When ScRu2GeP (space group I4mm) is calculated with GGA-PBEsol, the bulk modulus B is 180 GPa.

We ran PET-OMat-S+D3(BJ) (machine-learned potential) on InVO4 (space group F-43m) and found that its lowest zone-center optical phonon frequency (negative if imaginary) is -55.18 cm⁻¹.

When CsRbBi2F8 (space group C2) is calculated with GGA-PBEsol (remark: doubtful), the harmonic average of the effective mass of holes over crystal directions is 2.217 m_e.

When SrCuGa (space group P4/nmm) is calculated with GGA-PBEsol, the volume per atom is 22.7 Å³/atom.

When Ba2CaPbS4 (space group P2/m) is calculated with HSE (remark: doubtful), the harmonic average of the effective mass of holes over crystal directions is 0.562 m_e.

When SrCaS2 (space group R-3m) is calculated with GGA-PBEsol, the bulk modulus B is 57 GPa.

We ran WC on YCo2Zn (space group R3m) and found that its density of states N(E) averaged over approximately EF ± 0.2 eV is 1.027 states/eV per atom, its average vF is 2.286 10⁵ m/s, its spin polarization ratio near the Fermi energy is -35.65 % and its largest on-site spin moment is 1.229 μ_B.

When FeRh2In (space group P4/mmm) (at 6 GPa) is calculated with LDA, the magnetization M is 1.03 μB/atom.

When TaGe2 (space group Fddd) is calculated with optB88-vdW, the volume per atom is 17.1 Å³/atom. Experiment gives TaGe2 (P6222) a volume of 15.79 Å³/atom (diffraction).

We ran r²SCAN on B2PAs (space group P-4m2) (at 12 GPa) and found that its calculated electronic band gap is 1.21 eV.

We ran HSE on Ni2MgSb (space group Fm-3m) (remark: without LO-TO splitting) and found that its ω_max(Γ) is 280 cm⁻¹.

When LuBiO4 (space group C2/c) (on the lattice of ScBiO4) is calculated with M06-SX, the calculated electronic band gap is 2.91 eV.